Calculated properties

compound	symmetry	functional	remark	result	experiment
La1 S2 Tl1	R-3m, no. 166	LDA	-	hole effective mass mh* harmonically averaged over directions 0.367 mₑ	-
S1 Ti1	P-6m2, no. 187	PBEsol	-	atomic volume 14.3 Å³ per atom	S1 Ti1 (R-3m): volume 14.86 Å³/atom (diffraction)
Co5 Ni1 Te8	F-43m, no. 216	r²SCAN	-	formation energy from the elements -0.15 eV per atom	-
Cs4IrS4	C2/m	r²SCAN+D3(BJ)	not the ground state	atomic volume 34.8 Å³ per atom	-